{"formula": "H5O2Cl", "sg": "P2/m", "experimental value": "H5O2Cl (P21/c): volume 9.90 Å³/atom (diffraction)", "xc": "optB86b-vdW", "average volume per atom [A^3/atom]": 11.4}
{"formula": "Al4Au4Ba", "sg": "I4/m", "case": "no spin", "xc": "r²SCAN", "average volume per atom [A^3/atom]": 21.2}
{"formula": "PbNi2Lu2", "sg": "Cmmm", "xc": "r²SCAN", "average volume per atom [A^3/atom]": 19.6}
{"formula": "KNp2O7", "sg": "Cmcm", "xc": "r²SCAN", "average volume per atom [A^3/atom]": 14.7}
{"formula": "Ir3Ru4B3", "sg": "P63mc", "xc": "r²SCAN", "average volume per atom [A^3/atom]": 11.7}
{"formula": "spinel magnesium chromite", "experimental value": "volume 10.33 Å³/atom (diffraction)", "xc": "GGA-PBE", "average volume per atom [A^3/atom]": 10.5}
{"formula": "fcc Ca", "sg": "Fm-3m", "experimental value": "volume 43.63 Å³/atom (299 K, diffraction)", "xc": "r²SCAN", "average volume per atom [A^3/atom]": 43.1}
{"formula": "FeSeI", "sg": "I212121", "xc": "r²SCAN", "average volume per atom [A^3/atom]": 32.8}
{"formula": "FeBaO3", "sg": "P-3m1", "experimental value": "FeBaO3 (R3m): volume 13.08 Å³/atom (293 K, diffraction)", "xc": "r²SCAN+U", "average volume per atom [A^3/atom]": 12.8}
{"formula": "defect chalcopyrite cobalt thiogallate", "xc": "r²SCAN", "average volume per atom [A^3/atom]": 20.7}
{"formula": "InFeSr2O5", "sg": "Ima2", "xc": "BEEF-vdW", "average volume per atom [A^3/atom]": 15.3}
{"formula": "MnHg2I6", "sg": "C2/m", "xc": "r²SCAN+U+rVV10", "average volume per atom [A^3/atom]": 36.9}
{"formula": "α-GeTe", "sg": "R3m", "case": "no spin", "experimental value": "GeTe (Fm-3m): volume 27.16 Å³/atom (diffraction)", "xc": "r²SCAN", "average volume per atom [A^3/atom]": 28.0}
{"formula": "Mg2BaLi2Te4", "sg": "P2/m", "xc": "HSEsol", "average volume per atom [A^3/atom]": 33.4}
{"formula": "Tl2MgCa6", "sg": "Immm", "xc": "r²SCAN", "average volume per atom [A^3/atom]": 35.3}
{"formula": "LiAlC", "sg": "Pnma", "xc": "r²SCAN", "average volume per atom [A^3/atom]": 10.0}
{"formula": "Sn3TlSrCs3", "sg": "C2/m", "xc": "r²SCAN", "average volume per atom [A^3/atom]": 47.1}
{"formula": "SrTa2O6 (strontium metatantalate)", "sg": "C2/c", "case": "no spin", "experimental value": "SrTa2O6 (Pnma): volume 13.12 Å³/atom (diffraction)", "xc": "GGA-PBE", "average volume per atom [A^3/atom]": 13.6}
{"formula": "Mo4CoK4O15", "sg": "P-3", "experimental value": "volume 15.53 Å³/atom (298 K, diffraction)", "xc": "r²SCAN+U", "average volume per atom [A^3/atom]": 15.6}
{"formula": "In7MgCaSr", "sg": "Pmm2", "xc": "r²SCAN", "average volume per atom [A^3/atom]": 28.0}
{"formula": "Fe2LiF6", "sg": "P321", "experimental value": "Fe2LiF6 (P42nm): volume 11.34 Å³/atom (diffraction)", "xc": "r²SCAN", "average volume per atom [A^3/atom]": 11.1}
{"formula": "TlOF (thallium oxyfluoride)", "sg": "Fddd", "xc": "r²SCAN", "average volume per atom [A^3/atom]": 13.5}
{"formula": "SiC3H9Cl", "sg": "P21/m", "experimental value": "volume 11.72 Å³/atom (157 K, diffraction)", "xc": "r²SCAN+D4", "average volume per atom [A^3/atom]": 11.0}
{"formula": "CsCoCl3 (cesium cobalt trichloride)", "sg": "P63/mmc", "experimental value": "volume 27.09 Å³/atom (diffraction)", "xc": "GGA-PBE", "average volume per atom [A^3/atom]": 28.2}
{"formula": "TcI2Cl2", "sg": "P2/c", "xc": "r²SCAN", "average volume per atom [A^3/atom]": 32.9}
{"formula": "ZnDyRbTe3", "sg": "Cmcm", "xc": "GGA-PBE", "average volume per atom [A^3/atom]": 35.8}
{"formula": "AgRbO2", "sg": "Cmcm", "xc": "r²SCAN", "average volume per atom [A^3/atom]": 21.2}
{"formula": "Sr2YTaO6 (strontium yttrium tantalate)", "sg": "Fm-3m", "experimental value": "Sr2YTaO6 (P21/c): volume 14.04 Å³/atom (293 K, diffraction)", "xc": "r²SCANh", "average volume per atom [A^3/atom]": 14.4}
{"formula": "Hf4Os3Si", "sg": "Im-3m", "xc": "r²SCAN", "average volume per atom [A^3/atom]": 17.2}
{"formula": "Nb3Cr2Na5O10", "sg": "P-6m2", "xc": "r²SCAN", "average volume per atom [A^3/atom]": 10.6}
{"formula": "Hg4Cr3Cs3Sb5", "sg": "Amm2", "xc": "r²SCAN", "average volume per atom [A^3/atom]": 33.9}
{"formula": "CrLi2O3", "sg": "Fddd", "xc": "r²SCAN+U", "average volume per atom [A^3/atom]": 8.3}